{"compound": "In2Te3", "space_group": "Imm2", "method": "rVV10", "formation energy from the elements [eV/atom]": -0.27, "experiment": "In2Te3 (F-43m): formation enthalpy = -47.4 kcal/mol (298 K, combustion calorimetry)"}
{"compound": "AlBr3", "space_group": "P21/c", "method": "DFT (PBE)", "remark": "it relaxed far from the starting structure", "formation energy from the elements [eV/atom]": -1.12, "experiment": "formation enthalpy = -526 kJ/mol, or -1.36 eV/atom (298 K)"}
{"compound": "GdRh2", "space_group": "Fd-3m", "method": "r2SCAN+rVV10", "formation energy from the elements [eV/atom]": -0.73, "experiment": "formation enthalpy = -196.2 kJ/mol (powder, direct synthesis calorimetry)"}
{"compound": "RTA (RbTiO(AsO4))", "method": "RPBE", "formation energy from the elements [eV/atom]": -1.99}
{"compound": "W5B21", "space_group": "P63/m", "method": "PBE+D3", "formation energy from the elements [eV/atom]": -0.25}
{"compound": "Mg4Nb2O9", "space_group": "P-3c1", "method": "HSEsol", "formation energy from the elements [eV/atom]": -2.92, "experiment": "formation enthalpy = -4424 kJ/mol (powder, DSC heat of reaction of MgO with Nb2O5)"}
{"compound": "USi3", "space_group": "Pm-3m", "method": "OFR2", "formation energy from the elements [eV/atom]": -0.30, "experiment": "formation enthalpy = -31.2 kcal/mol (298 K)"}
{"compound": "P-phase NaNbO3", "space_group": "Pbcm", "method": "HSE06 hybrid DFT", "formation energy from the elements [eV/atom]": -2.59, "experiment": "formation enthalpy = -1315.9 kJ/mol, or -2.7277 eV/atom (298 K)"}
{"compound": "CsB3O5", "space_group": "P212121", "method": "optB86b-vdW", "formation energy from the elements [eV/atom]": -2.54}
{"compound": "C15 ScNi2", "method": "BLYP", "formation energy from the elements [eV/atom]": -0.56, "experiment": "formation enthalpy = -129 kJ/mol (give or take 0.024, by direct synthesis calorimetry)"}
{"compound": "alpha-Li3N", "method": "AM05", "formation energy from the elements [eV/atom]": -0.33, "experiment": "formation enthalpy = -164.4 kJ/mol (298 K)"}
{"compound": "hexagonal FeGe", "space_group": "P6/mmm", "method": "rVV10", "formation energy from the elements [eV/atom]": -0.06}
{"compound": "YAg2", "space_group": "I4/mmm", "method": "r2SCAN+D3", "formation energy from the elements [eV/atom]": -0.31, "experiment": "formation enthalpy = -79.8 kJ/mol (high-temperature direct synthesis calorimetry)"}
{"compound": "CsErZnTe3", "space_group": "Cmcm", "method": "HSEsol", "formation energy from the elements [eV/atom]": -1.28}
{"compound": "beta-MnS", "space_group": "F-43m", "method": "DFT-LDA", "formation energy from the elements [eV/atom]": -0.37, "experiment": "formation enthalpy = -47.6 kcal/mol (β, sphalerite, 298 K)"}
{"compound": "KV4O10", "space_group": "Cmcm", "method": "RPBE", "remark": "it relaxed far from the starting structure", "formation energy from the elements [eV/atom]": -2.25}